Within PET-OMat-S (machine-learned potential), C14 TaCo2 (P63/mmc) (-0.5% biaxial strain in the (0001) plane) is found to have a volume of 12.6 Å³ per atom. In the lab, unstrained TaCo2 (Fd-3m) shows a volume of 12.59 Å³/atom (diffraction).
Within r²SCAN, CaCdPH (P6$_{3}$mc) (-2% biaxial strain in the (0001) plane) is found to have a volume of 18.7 Å³ per atom.
Within HISS, AuSi$_{4}$Sb$_{2}$ (C2/m) (+1% biaxial strain in the (001) plane) is found to have a volume of 21.6 Å³ per atom.
Within r²SCAN, Cd$_{2}$Zn$_{5}$S$_{5}$Se$_{2}$ (R3m) is found to have a volume of 22.1 Å³ per atom.
Within GGA-PBEsol, YGeTaO$_{6}$ (P312) (-1% biaxial strain in the (0001) plane) is found to have a volume of 12.0 Å³ per atom.
Within EAM (force field), Fe$_{2}$Pd$_{7}$ (P$\bar{3}$1m) is found to have a volume of 14.1 Å³ per atom.
Within SevenNet-l3i5 (machine-learned potential), ZrScCu (P4/nmm) is found to have a volume of 19.5 Å³ per atom.
Within rVV10, ordered PdSe$_{0.5}$S$_{1.5}$ (P2$_{1}$) (-1.6% biaxial strain in the (001) plane) is found to have a volume of 20.6 Å³ per atom.
MnTeS$_{2}$ (R$\bar{3}$m) (+2% biaxial strain in the (0001) plane) was studied in GGA-PBEsol, where its volume equals 19.6 Å³ per atom.
Ru$_{2}$PtAl$_{3}$ (P4/mmm) (at 20 GPa) was studied in r²SCAN, where its volume equals 12.5 Å³ per atom.
Within PET-OMat-S (machine-learned potential), Zn2Si2As3P (C2) is found to have a volume of 21.5 Å³ per atom.
KBa2O6I (R-3) (+1.6% uniaxial strain along [11-20]) was studied in GGA-PBEsol, where its volume equals 16.2 Å³ per atom.
BaLa$_{2}$Co (R$\bar{3}$m) was studied in AM05, where its volume equals 35.3 Å³ per atom.
AlGaS$_{2}$Te (Pmm2) was studied in SevenNet-l3i5+D3(BJ) (machine-learned potential), where its volume equals 25.0 Å³ per atom.
MgScAl$_{6}$ (P4/mmm) (+1% biaxial strain in the (001) plane) was studied in MS-B86bl, where its volume equals 17.9 Å³ per atom.
Within GGA-PBEsol, Ba2PdF6 (I4/mmm) is found to have a volume of 15.7 Å³ per atom. Measurements on Ba2PdF6 (Cmce) find a volume of 18.02 Å³/atom (diffraction).
Pb3SnSe4 (C2/m) (at 2 GPa) was studied in HSE, where its volume equals 27.8 Å³ per atom.
Within PET-OMat-S (machine-learned potential), NaCl-type SnTe (+1.5% uniaxial strain along [111]) is found to have a volume of 33.0 Å³ per atom. In experiments on unstrained SnTe (Fm-3m), the volume is 31.55 Å³/atom (diffraction).
C4F6 (R-3m) (at 1.5 GPa) was studied in r2SCAN+D3(BJ), where its volume equals 12.0 Å³ per atom.
Within DFT-LDA, TaCu (Pm-3m) is found to have a volume of 14.2 Å³ per atom.
Within PET-OMAD-S (machine-learned potential), Hg$_{2}$GeSiAs$_{4}$ (Fmm2) is found to have a volume of 24.7 Å³ per atom.
K$_{4}$TlInCl$_{6}$ (C2/m) (+0.5% biaxial strain in the (010) plane) was studied in GGA-PBEsol, where its volume equals 30.9 Å³ per atom.
Na$_{2}$Zn$_{7}$Al (P$\bar{4}$m2) was studied in GGA-PBEsol, where its volume equals 18.0 Å³ per atom.
ScGaN2 (P3m1) (at 3 GPa) was studied in r²SCAN, where its volume equals 12.7 Å³ per atom.